- GeO2 in R3: r2SCAN+rVV10 mean atomic volume 17 Å³/atom; vs experiment: GeO2 (P42/mnm): volume 9.26 Å³/atom (diffraction)
- Y2MgSe4 in Fd-3m: DD-r2SCANH with spin-orbit coupling smallest vertical gap relative to the band gap Eg, both from DD-r2SCANH 0.00 eV
- K₃As in P6₃/mmc, hexagonal: hybrid DFT (HSE06) calculated minimum direct band gap 0.78 eV
- SrCoSn₃ in I4mm, tetragonal: anisotropic Eliashberg theory in PBEsol superconducting critical temperature Tc (anisotropic Migdal–Eliashberg) 0.0 K
- Bi3AsTe3Se3 in P3m1: r2SCAN+D4 mean atomic volume 31 Å³/atom
- KSbBr4 in C2/c: hybrid DFT (HSE06) calculated VBM–CBM gap 3.5 eV
- Zr2Pd2GaBi in I-42d: DFT (r2SCAN) net magnetization 0.0 Bohr magnetons per atom
- post-perovskite NaIrO₃, wavelength: 633, thickness: 10: DFT (PBEsol) b* 3, C* value in CIELAB colour space 14, solar absorptance of a flat surface 63 %, T_vis (daylight, 10 nm thick film) 58 %, width of the spectral range with hyperbolic behavior 1.40 eV, variation of reflectance R with polarisation at 633 nm 16 points